Computed values

* silver zinc tin sulfide [I-42m, #121], biaxial ε_∥ = -0.75%, (110) plane: DFT (PBEsol) strain normal to the (110) plane 0.781 %
* AlGe2TaO6 [Fm-3m, #225], under an applied pressure of 5 GPa: DFT (PBE) hole mass (harmonic mean over directions) 0.412 m_e
* ordered SnS0.5Se1.5 [P-3m1, #164], -2% uniaxial deformation along [1-100]: PBE+D3(BJ) lattice constant a 3.745 Å, lattice constant c 24.00 Å, density 5.698 g/cm³, mean distance to the nearest neighbour 2.662 Å, shortest distance from Se to its first shell of neighbours 2.693 Å, longest distance from Se to its first shell of neighbours 2.719 Å
* B2NP [P-6m2, #187]: rev-vdW-DF2 bulk modulus 90 GPa
* ZnSn3O4 [P4mm, #99]: DFT-LDA calculated smallest direct gap 1.625 eV
* Ga3As2Sb [P3m1]: DFT (PBEsol) (remark: doubtful) density 5.403 g/cm³
* TiRuWN3 [Pm, #6]: MACE-MPA-0 (machine-learned potential) lowest optical phonon at the zone centre (negative if imaginary) 75.88 cm⁻¹
* Cs2MnZnF6 [P4/mmm]: PBE+U formation energy -2.88 eV/atom
* TiV2NbO8 [Pm, #6], -3% uniaxial deformation along [001]: DFT (PBEsol) volume 16.3 Å³/atom
* ordered NiGe0.5Si0.5 [Pmc21, #26], biaxial ε_∥ = +0.5%, (010) plane: r2SCAN meta-GGA density of states within about 0.2 eV of the Fermi level 0.254 states/eV per atom
* cobalt arsenide [P63mc, #186]: r2SCAN meta-GGA (remark: doubtful) bulk modulus 109 GPa; vs observed: CoAs (MnP-type orthorhombic, Pnma): bulk modulus = 123 GPa (high-pressure diffraction)
* LaBiSc2O6 [P3m1, #156], under an applied pressure of 2.5 GPa: CHGNet 0.3.0 (machine-learned potential) volume 13.6 Å³/atom